When tetragonal TiRhAl2 in P4/mmm is calculated with r2SCAN, the E_f is -0.69 eV per atom. We ran PBEsol on rock-salt CsCl in Fm-3m and found that its polycrystalline shear modulus in the Voigt-Reuss-Hill approximation is 6.70 GPa, its Young's modulus E in the Hill approximation is 17.47 GPa, its C11 is 34.25 GPa, its C12 is 5.05 GPa and its C44 is 3.74 GPa. In experiments on CsCl (Pm-3m), the shear modulus is 10 GPa and the Young's modulus is 25 GPa. We ran PBEsol on TiCuAl2 in P4/mmm and found that its volume is 14.3 Å3/atom. We ran PBE on A15 Nb3Sn in Pm-3n and found that its density of electronic states g(E) within roughly 0.4 eV on either side of the Fermi level is 1.075 states/eV per atom. We ran PBEsol on body-centered cubic Mo (at 15 GPa) and found that its unit cell dimension a is 3.080 Å, its ρ is 10.91 g/cm3, its average nearest-neighbor distance is 2.667 Å, its d_min(Mo–first shell) is 2.667 Å, its maximum distance from Mo to its first-shell neighbors is 2.667 Å and its ΔV/V0 is -4.690 %. When Mo (bcc, Im-3m) at ambient pressure is measured, the density is 10.2 g/cm³ (298 K). When Mo (body-centred cubic, Im-3m) at ambient pressure is measured, a = 3.147 Å. When trigonal BaMg2Sb2 in P-3m1 (-0.8% biaxial strain in the (0001) plane) is calculated with PBEsol, the unit cell dimension a is 4.724 Å, the c is 8.102 Å, the ρ is 4.555 g/cm3, the average nearest-neighbor distance is 2.992 Å, the d_min(Sb–first shell) is 2.873 Å and the maximum distance from Sb to its first-shell neighbors is 2.904 Å. Experiment gives unstrained BaMg2Sb2 (Al2CaSi2 type, P-3m1) a density of 4.47 g/cm³ (X-ray density). Experiment gives unstrained BaMg2Sb2 (P-3m1) a = 4.77, c = 8.1 Å (diffraction). When cubic ordered Hf0.25Zr0.75C in Pm-3m is calculated with r2SCAN (remark: doubtful: it includes the strain energy of another functional's geometry), the E_f is -1.08 eV per atom. We ran PBEsol on cubic ordered Mg0.25Zn0.75O in Pm-3m and found that its Γ-point frequency of the computational cell's topmost phonon branch is 475.9 1/cm and its mixing energy relative to MgO and ZnO in the Fm-3m structure is -5.763 meV/atom. When α-Ti is calculated with LDA, the density of electronic states g(E) within roughly 0.2 eV on either side of the Fermi level is 1.110 states/eV per atom, the mean Fermi velocity ⟨vF⟩ is 2.492 10⁵ m/s, the direction-averaged ωp is 3.941 eV, the unscreened plasma energy in the basal plane is 3.915 eV, the c-axis unscreened plasma energy is 3.990 eV and the direction-averaged resistivity scaling figure of merit (ρ0λ) is 11.28 10⁻¹⁶ Ω m². In the lab, it shows a plasma energy of 2.52 eV (Drude fit by eye to infrared optical constants). We ran PET-MAD-S 1.6 (machine-learned potential) on cubic Mg2Sn (remark: without LO-TO splitting) and found that its top zone-centre optical mode is 221 1/cm. Measurements on it find a highest zone-centre phonon of 221 cm⁻¹ (antifluorite, ceramic, 300 K, Raman spectroscopy). When BaZn2Si2 in I4/mmm is calculated with PBEsol, the volume is 19.7 Å3/atom. When wurtzite InN (-1.5% biaxial strain in the (0001) plane) is calculated with GFN1-xTB (tight binding), the volume is 17.1 Å3/atom. When unstrained InN (P63mc) is measured, the volume is 15.39 Å³/atom (diffraction). We ran revTPSS on cubic Ag3Pt in Pm-3m and found that its calculated bandgap is 0.00 eV. We ran PBE+D3(BJ) on cubic BAs in F-43m (+4.5% uniaxial strain along [111], other dimensions held) and found that its calculated bandgap is 1.05 eV. Measurements on unstrained BAs (cubic (zinc blende), F-43m) find a band gap of 1.82 eV (single crystal, 300 K, UV-visible absorption). When B1 ScS (+3% biaxial strain in the (111) plane) is calculated with r2SCAN, the basal-plane resistivity scaling figure of merit (ρ0λ) is 9.149 10⁻¹⁶ Ω m², the ρλ figure of merit for c-axis transport is 9.190 10⁻¹⁶ Ω m², the E_strain is 15.57 meV/atom and the mean in-plane stress σ∥ (positive = tensile) is 4.560 GPa. We ran PBE on RuP2 in Immm and found that its volume is 15.0 Å3/atom. As measured, RuP2 (Pnnm) has a volume of 14.42 Å³/atom (diffraction). When cubic Li8S3O in Pm-3m is calculated with PBEsol, the ρ is 1.762 g/cm3, the average nearest-neighbor distance is 2.239 Å, the unit cell dimension a is 5.407 Å, the average distance between O and its 8 nearest neighbours is 2.186 Å and the average distance between S and its 8 nearest neighbours is 2.397 Å. We ran rev-vdW-DF2 on rhombohedral C in R-3m (+2.4% biaxial strain in the (0001) plane) and found that its out-of-plane strain normal to (0001) is 0.649 %. When tetragonal VNbC in I-4m2 is calculated with PET-MAD-S 1.6 (machine-learned potential), the volume is 12.8 Å3/atom. When hexagonal WC in P-6m2 is calculated with r2SCAN, the ρλ figure of merit for c-axis transport is 32.00 10⁻¹⁶ Ω m². When face-centered cubic Pd is calculated with WC (remark: doubtful), the density of electronic states g(E) within roughly 0.4 eV on either side of the Fermi level is 1.609 states/eV per atom. When PbTiO3 in P4mm (at 8 GPa) is calculated with LDA (remark: doubtful), the me* is 0.66 m0. When TaRuN in P4/nmm is calculated with PBEsol, the E_f is -0.68 eV per atom. When hexagonal CdS (+1.5% biaxial strain in the (0001) plane) is calculated with Stillinger-Weber (force field), the volume is 25.4 Å3/atom. Measurements on unstrained CdS (P63mc) find a volume of 25.12 Å³/atom (diffraction).